Computed values

| Crystal | Symmetry | Case | measured | Method | Result |
|---|---|---|---|---|---|
| ordered PbGe₀.₂₅Sn₀.₇₅ | P2 | - | - | DFT-PBEsol | density of electronic states g(E) within roughly 0.2 eV on either side of the Fermi level 0.185 states/eV per atom |
| ZrVC₂ | P4/mmm | - | - | SevenNet-l3i5 (machine-learned potential) | average volume per atom 11.3 A^3/atom |
| Hg₃S₂Se | P3m1 | P = 3 GPa | - | DFT-HSE06 | computed electronic band gap 0.00 eV |
| Mn₅O₈ | C2/m | - | volume 10.42 Å³/atom (diffraction) | DFT-PBEsol | average volume per atom 10.0 A^3/atom |